Calculated properties

According to r2SCAN+rVV10, RuFe2Pd (P4/mmm) (remark: doubtful) has a magnetization M of 0.00 μB/atom. As measured, unstrained AlAs (F-43m) has a band gap of 2.16 eV. According to GLLB-SC, wurtzite aluminum arsenide (+1.5% shear strain between [0001] and [11-20]) (remark: doubtful: the k-points may have missed a band edge, or a crossing of bands) has a calculated E_g of 2.96 eV. According to r²SCAN, GaTa (Cmmm) has an electronic density of states near the Fermi level (within about 0.4 eV) of 0.396 states/eV per atom. According to DFT-LDA, InAlSb2 (R3m) has a Hill-averaged shear modulus G_H of 26.64 GPa, an E_Hill of 68.28 GPa, an energy relative to the P3m1 phase of -4.86 meV/atom, a Hill-averaged Poisson ratio of 0.282 and a Vickers hardness (empirical model) of 4.022 GPa. As measured, unstrained PtS (P42/mmc) has a density of 10.04 g/cm³ (300 K). As measured, unstrained PtS (cooperite, tetragonal, P42/mmc) has a = 3.47, c = 6.11 Å. At the GGA-PBEsol level, platinum monosulfide (PtS) (#131) (+2% biaxial strain in the (001) plane) shows a lattice parameter a of 3.544 Å, a cell length c of 5.967 Å, a theoretical density of 10.07 g/cm³, a mean nearest-neighbor separation of 2.316 Å, a minimum first-shell coordination distance d_min of Pt of 2.316 Å and a d_max from Pt to its first coordination shell of 2.316 Å. According to PBE+U, K2CrTa5O15 (Cmmm) has a heat of formation of -3.06 eV/atom. At the r²SCAN level, GeAl (#65) shows an electronic density of states near the Fermi level (within about 0.2 eV) of 0.412 states/eV per atom and a ⟨v_F⟩ of 14.61 10⁵ m/s. According to PBE+D3(BJ), In6Ga2Te3Se5 (#6) has a volume of 30.3 Å3/atom. According to GGA-PBE, Cd4SSe2Te (Cm) has a lattice parameter a of 14.57 Å, a unit-cell parameter b of 4.401 Å, a cell length c of 7.612 Å, a theoretical density of 5.303 g/cm³, a mean nearest-neighbor separation of 2.644 Å and an angle β between the conventional lattice vectors a and c of 100.2 deg. At the MACE-MPA-0+D3(BJ) (machine-learned potential) level, silicon pyrophosphate (SiP2O7) (#176) (started as P63) shows a heat of formation of -2.52 eV/atom. According to MACE-MPA-0 (machine-learned potential), BaPd2PAs (P4/mmm) (+3% biaxial strain in the (001) plane) has an energy relative to the unstrained structure of 9.062 meV/atom and an average in-plane stress (σ_xx + σ_yy)/2 (tensile > 0) of 2.224 GPa. According to r²SCAN, Cs3Cr5O9 (P31m) has a maximum site-projected spin moment of 3.060 Bohr magnetons.